Computed values

compound & space group & case & theory & volume per atom [Å³/atom] & experimental value \\
\hline
antifluorite Li$_2$Te & - & P = 3 GPa & PBEsol+D3(BJ) & 19.5 & Li2Te (Fm-3m) at ambient pressure: volume = 22.93 Å³/atom (diffraction) \\
fluorite-type In$_2$Pt & - & - & DFT (PBEsol) & 21.6 & volume = 21.48 Å³/atom (diffraction) \\
TiZrC & R3m & - & DFT (PBE) & 15.2 & - \\
L12 CdPt$_3$ & - & - & PET-OMat-S (machine-learned potential) & 16.5 & - \\
cubic BP & - & - & DFT (PBE) & 11.7 & volume = 11.68 Å³/atom (diffraction) \\
CuAl & P4/nmm & - & DFT (PBEsol) & 13.3 & CuAl (C2/m): volume = 14.03 Å³/atom (diffraction) \\
B4 MgSe & - & -1% biaxial strain parallel to (0001) & PET-OMat-S+D3(BJ) (machine-learned potential) & 25.6 & - \\
Al & - & -1.5% biaxial strain parallel to (001) & PET-MAD-S 1.6 (machine-learned potential) & 15.7 & unstrained Al (Fm-3m): volume = 16.41 Å³/atom (diffraction) \\
ScAlN2 & P3m1 & -1.5% biaxial strain in the (0001) plane & PET-OMat-S (machine-learned potential) & 12.4 & - \\
TiGeSi & Fdd2 & - & r2SCAN meta-GGA & 14.9 & - \\
galena (PbS) & Fm-3m & +2.4% biaxial strain parallel to (001) & DFT-LDA & 25.6 & unstrained PbS (Fm-3m): volume = 25.86 Å³/atom (120 K, diffraction) \\
CuPt-ordered AlGaAs$_2$ & - & - & PBE+D3(BJ) & 23.3 & - \\
rock salt ZrN & - & - & DFT (PBE) & 12.1 & volume = 11.99 Å³/atom (diffraction) \\
BN & F-43m & - & r2SCAN meta-GGA & 5.9 & volume = 5.91 Å³/atom (diffraction) \\
InCs & Fd-3m & - & optB88-vdW & 40.1 & - \\
hcp Zn & P63/mmc & - & DFT (PBE) & 15.2 & volume = 15.21 Å³/atom (diffraction) \\
AlB2-type YB2 & P6/mmm & -1.2% biaxial strain in the (0001) plane & DFT (PBE) & 11.9 & unstrained YB2 (P6/mmm): volume = 11.98 Å³/atom (diffraction) \\
rock salt ScSb & Fm-3m & - & MS2 & 24.9 & volume = 25.14 Å³/atom (diffraction) \\
lonsdaleite Si & - & -1.5% biaxial strain parallel to (10-10) & PET-OMat-S (machine-learned potential) & 20.0 & unstrained Si (Fd-3m): volume = 20.02 Å³/atom (298 K, diffraction) \\
tetragonal In2GaAlN4 & P-42m, tetragonal & - & DFT (PBEsol) & 13.0 & - \\
calcite CaCO$_3$ & R-3c & - & DFT (PBEsol) & 12.2 & volume = 12.27 Å³/atom (diffraction) \\
rutile SnO$_2$ & P4$_2$/mnm & P = 4 GPa & LAK & 12.0 & SnO2 (P42/mnm) at ambient pressure: volume = 11.92 Å³/atom (diffraction) \\
CaCu5-type Cu$_5$La & - & - & DFT (PBEsol) & 15.2 & - \\
AuBaAs & P6$_3$/mmc & - & DFT-LDA & 26.0 & - \\
half-Heusler ZnLiAs & - & - & DFT (PBEsol) & 17.0 & - \\
RuO$_2$ & P4$_2$/mnm & - & r2SCAN meta-GGA & 10.4 & volume = 10.46 Å³/atom (diffraction) \\
wurtzite CdTe & P6$_3$mc & - & Stillinger-Weber (force field) & 34.0 & CdTe (F-43m): volume = 34.01 Å³/atom (diffraction) \\
InNaS$_2$ & R-3m & - & DFT (PBEsol) & 20.7 & volume = 20.76 Å³/atom (diffraction) \\
antifluorite K$_2$Se & Fm-3m & - & DFT (PBE) & 38.8 & volume = 37.69 Å³/atom (diffraction) \\
rock salt CaS & - & P = 4 GPa & DFT-LDA & 20.5 & CaS (Fm-3m) at ambient pressure: volume = 23.03 Å³/atom (diffraction) \\
Al$_5$Mo$_3$ & P4/mmm & - & DFT (PBE) & 15.3 & - \\
ZnMgO$_2$ & R-3m & +0.8% [1-100] uniaxial strain & DFT (PBEsol) & 9.6 & - \\